Computed values

DFT-r2SCAN predicts that In2MnZnF6 in Fm-3m has a largest local magnetic moment (spin contribution) of 4.430 Bohr magnetons.
As measured, YAuSn (P63mc) has a volume of 22.87 Å³/atom (diffraction). DFT-PBEsol predicts that YAuSn in P63mc has a cell volume per atom of 22.8 Å3/atom.
MACE-MPA-0 (machine-learned potential) gives HgRh2NiC in P4/mmm a GH of 69.25 GPa, a VRH Young's modulus of 186.8 GPa, a single-crystal elastic constant C11 of 327.7 GPa, a single-crystal elastic constant C12 of 153.4 GPa, a single-crystal elastic constant C13 of 152.7 GPa and a single-crystal elastic constant C33 of 284.9 GPa.
In the lab, unstrained AgAlS2 (I-42d) shows a band gap of 3.13 eV (single crystal, room-temperature gap). DFT-PBEsol gives AgAlS2 in P3m1 (+0.5% biaxial strain in the (10-10) plane) a calculated band-gap energy of 1.74 eV.
HISS gives BaPtGaSn2 in I4mm an average DOS within approximately ±0.2 eV of the Fermi level of 0.285 states/eV per atom.
MACE-MPA-0 (machine-learned potential) gives rhombohedral AuBa2O2Cl in R-3m a lowest zone-centre optic mode frequency (negative when imaginary) of 37.96 1/cm.
SG4 predicts that monoclinic InB3P2Sb2 in C2 has a formation energy of 0.22 eV/atom.
PET-OMat-S (machine-learned potential) predicts that CrIr3 in Pm-3m (+1.5% biaxial strain in the (110) plane) has a cell volume per atom of 14.2 Å3/atom.